{"compound": "Sr2Pd3ZnGe4", "space_group": "P-4m2, tetragonal", "system": "uniaxial [001] strain of +1%", "method": "r²SCAN+SOC", "volume [Å³ per atom]": 20}
{"compound": "Mg2CoAl", "space_group": "P6_3/mmc, hexagonal", "method": "TPSS", "density of states within about 0.2 eV of the Fermi energy [states/eV per atom]": 0.761}
{"compound": "TaFeNi2", "space_group": "Amm2", "method": "BEEF-vdW", "density of states within about 0.2 eV of the Fermi energy [states/eV per atom]": 0.671, "spin polarization near the Fermi level [%]": -54.82, "largest on-site spin moment [Bohr magnetons]": 1.203}
{"compound": "Ag4TeSe5", "space_group": "I4/m, tetragonal", "method": "MACE-MPA-0 (machine-learned potential)", "remark": "without LO-TO splitting", "maximum zone-center phonon frequency (no LO-TO splitting) [cm-1]": 141}
{"compound": "SiP", "space_group": "C2/m", "experimental value": "SiP (Cmc21): volume = 20.64 Å³/atom (293 K, diffraction)", "method": "rev-vdW-DF2", "volume [Å³ per atom]": 20}
{"compound": "Sr2GaNbO6", "space_group": "I4/m, tetragonal", "method": "mBJ", "remark": "doubtful", "electron band mass [m₀]": 1.83}
{"compound": "Nb2Ga", "space_group": "I4/mmm, tetragonal", "system": "lattice parameters set to Nb2Sn values", "method": "DFT-LDA", "density of states within about 0.2 eV of the Fermi energy [states/eV per atom]": 1.051, "mean Fermi velocity ⟨v_F⟩ [10⁵ m/s]": 2.592}
{"compound": "PtS2O8", "space_group": "C2/m, monoclinic", "method": "rev-vdW-DF2", "remark": "without LO-TO splitting", "maximum zone-center phonon frequency (no LO-TO splitting) [cm-1]": 1287}